Calculated properties

Formula & Space group & Case & Theory & Result & lab value \\
\hline
tetragonal BiCo$_2$SbZr$_2$ & P-4m2, no. 115 & m/n superlattice, m = 2, n = 2 & HSE06 & calculated band gap 1.41 eV & - \\
triclinic AuClSe & P-1, no. 2 & at the lattice parameters of AuSCl & HSE06+D3(BJ) & calculated band gap 1.05 eV & - \\
trigonal Se$_5$TeTi$_3$ & P3m1, no. 156 & - & rVV10 & lowest optical phonon at the zone centre (negative if imaginary) 22.33 cm⁻¹ & - \\
orthorhombic Hf$_2$SnTa & Ama2, no. 40 & - & mBEEF & density of states within about 0.4 eV of the Fermi level 1.104 states/eV per atom; energy of mixing from Hf3Sn and Ta3Sn in the Pm-3n structure 43.36 meV/atom & - \\
cubic Ca$_4$Po$_3$Te & Pm-3m, no. 221 & - & HSE06 & calculated band gap 2.16 eV & - \\
Zr2ZnGa3 & R-3m & - & vdW-DF2 & formation energy -0.25 eV/atom & - \\
tetragonal AlW & I4$_1$/amd, no. 141 & - & MS1 & density of states within about 0.4 eV of the Fermi level 0.318 states/eV per atom; energy relative to the P4/nmm structure 62.64 meV/atom & - \\
orthorhombic Mg$_3$SSe$_2$ & Immm, no. 71 & +2% biaxial strain in (001), no Poisson relaxation & LDA & calculated smallest direct gap 1.942 eV & - \\
InTe & Fm-3m & -3% uniaxial strain along [111] & N12 & volume 29.4 Å³/atom & unstrained InTe (Fm-3m): volume 29.22 Å³/atom (diffraction) \\
cubic NiTa$_3$ & Pm-3n, no. 223 & - & r2SCAN & volume 16.2 Å³/atom & - \\
KAu2P2 & I4/mmm & on the lattice of KRh2P2 & r2SCAN & density of states within about 0.2 eV of the Fermi level 0.550 states/eV per atom; Drude plasma energy (mean over directions) 4.321 eV; Drude plasma energy (in the basal plane) 4.625 eV; Drude plasma energy (along c) 3.636 eV; resistivity times mean free path, ρλ (mean over directions) 13.95 10⁻¹⁶ Ω m²; resistivity times mean free path, ρλ (in the basal plane) 11.76 10⁻¹⁶ Ω m² & - \\
rhombohedral AlAs$_2$B & R3m, no. 160 & - & r2SCAN & volume 18.3 Å³/atom & - \\